Computed values

Calculations on LuGaO3 in P63/mmc with PBEsol yield a ΔE relative to C2/m of -112.3 meV/atom.
With HSE06, we obtain for Cu2Ga2Sn in P-3m1 an E_f of 0.05 eV per atom.
Calculations on PrPtPdIn in P63mc with r2SCAN+SOC yield a net magnetic moment μ of 0.58 μB per atom.
With BEEF-vdW, we obtain for SrCoPdO6 in P-31m a largest local magnetic moment (spin contribution) of 1.118 Bohr magnetons.
Calculations on ScAl3BN5 in Cm (at the lattice parameters of GaAl3BN5) with r²SCAN yield an electron effective mass of 0.58 m_0.
Calculations on FeTe (iron(II) telluride) in Fm-3m with AM05 (remark: not the ground state) yield a net magnetic moment μ of 1.25 μB per atom.
Calculations on Pd2Co3Ni2 in R3m with r²SCAN yield a DOS within ~0.2 eV of EF of 1.041 states/eV per atom, an electron spin polarization in an energy window around EF of -72.82 % and a largest local magnetic moment (spin contribution) of 2.060 Bohr magnetons.
With PBEsol, we obtain for Co2Ni2SnGe in Pmc21 a ρ of 9.572 g cm⁻³, an average nearest-neighbour interatomic distance of 2.406 angstrom, an a of 3.859 angstrom, a unit-cell edge length b of 7.425 angstrom, a cell parameter along the c axis of 5.165 angstrom and an average distance from the Ge site to its 10 nearest neighbors of 2.498 angstrom.
Calculations on CdZrF6 (cadmium hexafluorozirconate) in P-31c with PBEsol yield a computed band gap of 5.84 eV.
With PBEsol, we obtain for TiRh in P4/mmm an atomic volume of 14.4 Å³/atom. Experiment gives it a volume of 14.60 Å³/atom (diffraction).
Calculations on Fe5Sn in Cmmm with r²SCAN yield an atomic volume of 13.3 Å³/atom.
With SevenNet-0 (machine-learned potential), we obtain for Zn2PbSe4 in I-42m a bulk modulus of 34 GPa.